Task: estimate the PBE result for a neutral O vacancy (next to 1 Sn and 3 Zn) in a sheet of Sn2ZnO3 (36-atom cell).
Answer: vertical distance between the top and bottom atoms 3.918 Å, mean outward relaxation of the nearest neighbours around the defect -0.047 Å and maximum host-atom displacement 1.097 Å

When MnP (Pnma) is measured, the saturation moment per atom is 0.65 μB (MnP type, saturation magnetisation).
Q: What does PBEsol give for orthorhombic manganese monophosphide?
A: The total magnetic moment per atom is 0.69 μ_B/atom.

Task: estimate the PET-OMat-S (machine-learned potential) result for ordered Si0.5Ge2.5N4 (Pm).
Answer: V/N 12.3 Å³ per atom

Q: What does PBEsol give for a (110) thin film of HfNiSi (roughly 10 angstroms thick, using the ordered phase's crystallographic axes, outermost hafnium atoms replaced by vanadium)?
A: The vacuum work function is 4.68 eV.

As measured, RuAl (Pm-3m) has a formation enthalpy of -124.1 kJ/mol (powder, direct synthesis calorimetry).
Task: estimate the PBE result for B2 ruthenium monoaluminide (Pm-3m).
Answer: E_f -0.64 eV/atom

Q: What does PBEsol give for AlVC2 (10-10) (P6_3mc) (d_slab = 8.6 Å) (remark: doubtful: the gap is so narrow that the bands may be crossed or inverted)?
A: The computed lowest direct bandgap is 0.151 eV.

Q: What does PBE give for a neutral yttrium-on-scandium antisite (YSc) in YScIn2N4 (R-3m) (32-atom supercell)?
A: The mean outward relaxation of the nearest neighbours around the defect is 0.065 Å and the maximum host-atom displacement is 0.065 Å.

Q: What does PBE give for CsPbBr2Cl (P4/mmm)?
A: The V/N is 41.5 Å³ per atom.

Q: What does PBEsol give for the (11-20) surface of CrMo3C2N2 (P-3m1) (5.7 Å film) (remark: doubtful)?
A: The vacuum work function is 4.18 eV.

Q: What does PET-OMat-S (machine-learned potential) give for Sc2Ni2Sn (100) (P4/mbm) (d_slab = 3.5 Å)?
A: The surface energy per unit area is 1.39 J m-2.

Experiment gives SnO2 (rutile, P42/mnm) a band gap of 3.5 eV.
Task: estimate the revTPSS result for SnO2 (P3121).
Answer: computed max. energy gap near EF 2.076 eV and computed HOMO-LUMO gap 2.076 eV

Task: estimate the r²SCAN result for neutral hydrogen at an interstitial site (H_i) in Hf6C5 (C2/m) (33-atom supercell).
Answer: N(E) within ~0.4 eV of EF 0.224 states/eV per atom

Task: estimate the HSE06@PBE result for ordered Sn0.5Ge0.5O2 (010) (Cmmm) (d_slab = 13.1 Å).
Answer: computed band gap 2.52 eV

Q: What does rev-vdW-DF2 give for germanium substituting for antimony (GeSb) (3-fold site) in Sb2S3 (diantimony trisulfide) (C2/m) (on 1 of 12 sublattice sites)?
A: The substitution energy E_sub is 0.41 eV.

Q: What does HSE06@PBE give for cubic zirconium oxide sulfide (001) (d_slab = 8.6 Å)?
A: The E_vac − E_CBM is 2.42 eV.

Q: What does r2SCAN+D4 give for a neutral Cd-on-Se antisite (next to 1 Cd and 3 Zn) in Cd3ZnSe2Te2 (P3m1) (32-atom cell, from the pure elements) (remark: doubtful: it includes the strain energy of another functional's geometry)?
A: The E_form is 3.52 eV.

Q: What does PBEsol give for MgZnO2 (C2/m)?
A: The E_f is -2.11 eV/atom.

Q: What does r²SCAN give for Nb3VN4 (11-20) (P-6m2) (d_slab = 4.4 Å)?
A: The vacuum work function is 3.99 eV.

Q: What does PBEsol give for RuIr (C2/m)?
A: The computed band gap is 0.00 eV.

Measurements on bulk SiC (6H, P63mc) find a band gap of 3.0 eV (300 K).
Q: What does PBE give for the (10-10) face of SiC (carborundum) (P6_3/mmc) (d_slab = 10.0 Å)?
A: The computed band gap is 0.00 eV.

Task: estimate the PET-OMat-S (machine-learned potential) result for TiMo4 (I4/m).
Answer: V/N 15.8 Å³ per atom

Q: What does HSE06@PBE give for a free-standing 2D crystal of Sb2SeTe2 (R3m) (2-layer-thick film) (remark: doubtful)?
A: The E_vac − E_CBM is 4.73 eV.

As measured, MoFe2B4 (Immm) has a = 2.984, b = 3.128, c = 12.7 Å (diffraction, on the paper's own axes).
Q: What does PBEsol give for MoFe2B4 (Immm)?
A: The lattice constant a is 2.962 Å, the b lattice parameter is 3.062 Å, the unit-cell parameter c is 12.51 Å, the crystallographic density Dx is 7.344 g/cc, the mean nearest-neighbour (NN) spacing is 1.931 Å and the shortest interatomic distance is 1.780 Å.

Task: estimate the MACE-MPA-0 (machine-learned potential) result for silicon substituting for arsenic (SiAs) in InAl2P2As (P3m1) (on 1 of 9 sublattice sites).
Answer: substitution energy E_sub 1.41 eV

Task: estimate the PBE result for gallium substituting for germanium (GaGe) in alpha-germanium(II) telluride (on 1 of 16 sublattice sites) (remark: doubtful: it includes the strain energy of another functional's geometry).
Answer: substitution energy E_sub -0.03 eV

Task: estimate the PET-OMat-S (machine-learned potential) result for a neutral missing zirconium atom (VZr) (site 1 of 2) in ordered Hf0.25Zr0.75O2 (I-42m) (24-atom simulation cell, with respect to the elemental phases).
Answer: E_form 16.02 eV

Task: estimate the LDA result for MgInAl2Si2 (Pmn21).
Answer: V/N 18.3 Å³ per atom

Q: What does PBE+D3(BJ) give for ordered InP0.5Sb0.5 (11-20) (R3m) (d_slab = 8.8 Å)?
A: The ionisation energy is 4.83 eV.

Task: estimate the PBE result for ordered Cd0.4Zn0.6Se0.8Te0.2 (Imm2).
Answer: Voigt–Reuss–Hill shear modulus 19.89 GPa, Hill-averaged Young's modulus 52.54 GPa, isotropic Poisson ratio (VRH) 0.321, longitudinal wave speed cL in a polycrystal 3.773 km s⁻¹ and transverse sound velocity vt of the polycrystalline aggregate 1.939 km s⁻¹

Q: What does PBE give for ordered Al0.75In0.25As (P-43m)?
A: The transverse sound velocity vt of the polycrystalline aggregate is 2.929 km s⁻¹ and the Debye temperature (elastic) is 332.0 K.

Experiment gives LaB2O4Cl (P-1) a volume of 13.53 Å³/atom (diffraction).
Q: What does PBEsol give for LaB2O4Cl (P-1)?
A: The V/N is 13.3 Å³ per atom.

Q: What does PBEsol give for Sn4As3 (10-11) (R-3m) (d_slab = 10.6 Å)?
A: The surface energy per unit area is 0.59 J m-2.